DFT results

Within PET-OMat-S (machine-learned potential), BaAgCu$_2$ [R$\bar{3}$m] is found to have an elastic constant C44 of 10.27 GPa, a Poisson's ratio (Hill average) of 0.344, a longitudinal speed of sound in a polycrystal of 3.063 km/s, a transverse speed of sound in a polycrystal of 1.493 km/s and an elastic Debye temperature of 172.7 K.
Within DFT-PBEsol, RhCo$_4$Ga$_5$ [P4/mmm] is found to have a density of states within about 0.2 eV of the Fermi level of 0.531 states/eV per atom, a spin polarisation near the Fermi level of 21.82 %, a shear modulus (Hill average) of 73.88 GPa, a Young's modulus (Hill average) of 197.6 GPa, an elastic constant C11 of 246.6 GPa and an elastic constant C12 of 190.8 GPa.
Ti$_8$FeCo$_3$In$_4$ [P1] (pressurized to 8 GPa) was studied in DFT (LDA), where its density of states within about 0.4 eV of the Fermi level equals 0.895 states/eV per atom.
Within SevenNet-0 (machine-learned potential), ScCN$_2$F [Cmcm] is found to have a volume of 10.9 Å³/atom.
Within r²SCAN+D3(BJ), C$_{18}$H$_{14}$O$_2$Se$_2$ [P$\bar{1}$] (+1.5% (010) biaxial strain) (remark: doubtful) is found to have an electron effective mass of 1.28 m_e.
Within DFT-PBEsol, PtNi$_6$Ge [P$\bar{6}$m2] (AFM, alternating (0001) planes) is found to have a lattice constant a of 5.025 Å, a lattice constant c of 4.140 Å, a density of 11.37 g/cm³ and a mean distance to the nearest neighbour of 2.488 Å.
hexagonal yttrium sesquioxide [P$\bar{3}$m1] (-2% uniaxial strain parallel to [11$\bar{2}$0]) was studied in DFT-r2SCAN, where its electron effective mass equals 0.80 m_e.
CoIrHf$_3$Si$_4$ [Cm] was studied in DFT-r2SCAN, where its density equals 10.65 g/cm³, its mean distance to the nearest neighbour equals 2.425 Å, its lattice constant a equals 9.558 Å, its lattice constant b equals 4.002 Å, its lattice constant c equals 7.806 Å and its β of the conventional cell equals 110.2 °.
Within PBEsol+DMFT, NiO$_2$F [C222$_1$] is found to have a largest lasting moment of a d shell in the paramagnet of 1.118 μB, a largest instantaneous moment of a d shell of 1.569 μB and a mass enhancement of the quasiparticles of 6.142.
C2H3N [P21/c] was studied in PET-OMAD-S+D3(BJ) (machine-learned potential), where its lowest optical phonon at the zone centre (negative if imaginary) equals 66.04 cm⁻¹.
TiNi$_3$ [Fm$\bar{3}$m] was studied in DFT-r2SCAN, where its density of states within about 0.2 eV of the Fermi level equals 0.817 states/eV per atom and its mean Fermi velocity equals 2.630 10⁵ m/s.
Nb8Ni3Pd [C2/m] was studied in DFT-r2SCAN, where its computed band gap equals 0.00 eV.
Within DFT-PBEsol, La$_2$Mn$_3$ZnGe$_4$ [P$\bar{4}$m2] is found to have a formation energy of -0.49 eV/atom.
Within HSE06+D3, LaClAt$_2$ [R3m] (+1% (0001) biaxial strain) is found to have a volume of 40.2 Å³/atom.
Ti$_2$Fe$_2$RhPdAl$_2$ [P$\bar{4}$m2] was studied in PET-OMat-S (machine-learned potential), where its bulk modulus equals 181 GPa.
Within DFT-HSE06, AgAl2S4 [P-42m] (+1.5% biaxial strain in the (001) plane) is found to have a computed band gap of 0.00 eV.
Cs$_2$PbHgCl$_6$ [Fm$\bar{3}$m] was studied in DFT-PBEsol, where its volume equals 32.1 Å³/atom.
Within DFT (LDA), NaAuSe [P6$_3$/mmc] (fixed NaAuTe cell) is found to have a shear modulus (Hill average) of 10.95 GPa, a Young's modulus (Hill average) of 28.40 GPa, an elastic constant C11 of 65.24 GPa, an elastic constant C12 of 41.19 GPa, an elastic constant C13 of 9.61 GPa and an elastic constant C33 of 17.92 GPa.
Within PBEsol+SOC, anti-K2NiF4-type Sr$_4$Sb$_2$O is found to have a hole mass (harmonic mean over directions) of 0.236 m_e.
Within PBEsol+DMFT, Co$_5$Ga$_3$ [Cmmm] is found to have a largest lasting moment of a d shell in the paramagnet of 1.710 μB, a largest instantaneous moment of a d shell of 1.914 μB and a mass enhancement of the quasiparticles of 3.098.
KAlTe$_2$ [P4$_2$/m] ((001) biaxial strain, ε$_∥$ = +3%, ε$_⊥$ = 0) was studied in evGW0@PBEsol, where its computed band gap equals 3.81 eV.
Ba2Zn7Ga [P-4m2] was studied in PET-OMat-S (machine-learned potential), where its lowest optical phonon at the zone centre (negative if imaginary) equals 39.45 cm⁻¹.
Within DFT-HSE06, Cd$_3$SnSi$_2$O$_8$ [C2/m] is found to have a density of 5.368 g/cm³, a mean distance to the nearest neighbour of 1.836 Å, a lattice constant b of 6.274 Å, a lattice constant c of 5.281 Å, a β of the conventional cell of 92.34 ° and a mean distance from the Cd site to its first shell of neighbours of 2.335 Å.
TiRh [P4/mmm] (+1.5% shear deformation between [100] and [001]) was studied in DFT-HSE06, where its computed band gap equals 0.00 eV. As measured, unstrained TiRh (phase not stated) has a band gap of 0 eV (a metal, no gap).
Within DFT-r2SCAN, Hf$_2$Ga$_2$C [R$\bar{3}$m] is found to have a formation energy of -0.63 eV/atom.
A freestanding sheet of HfTaS₂Se₂ was studied in r²SCAN+SOC, where its work function equals 5.05 eV.
Within DFT-HSE06, SnSSe [Pm] is found to have a computed band gap of 1.35 eV. In the lab, SnSSe (alloy, P-3m1) shows a band gap of 1.59 eV (nanostructure, diffuse reflectance).
CsCrV$_2$O$_7$ [P2/c] was studied in PBE+U, where its formation energy equals -2.37 eV/atom.
PtCu3 [Pm-3m] (-1.5% uniaxial strain along [110]) was studied in r²SCAN+SOC (remark: doubtful), where its mean Fermi velocity equals 5.153 10⁵ m/s.
Mn2B [Fddd] was studied in DFT-r2SCAN, where its volume equals 8.6 Å³/atom. Measurements on Mn2B (I4/mcm) find a volume of 9.29 Å³/atom (diffraction).
Ni$_5$B$_2$ [Cmmm] was studied in DFT-r2SCAN (remark: doubtful), where its orbital moment of the most magnetic element equals 0.024 μB.
Within r²SCANh, zinc metatitanate [I4/mcm] is found to have a computed smallest direct gap of 2.953 eV. In the lab, ZnTiO3 (R-3) shows a band gap of 3.1 eV.